CHCl3 (Pnma): calculated and measured properties

Volume
- calculated, r2SCAN+rVV10: 19.36 Å³/atom
- calculated, r2SCAN+D4: 20.13 Å³/atom
- measured: 20.42 Å³/atom (120 K, diffraction)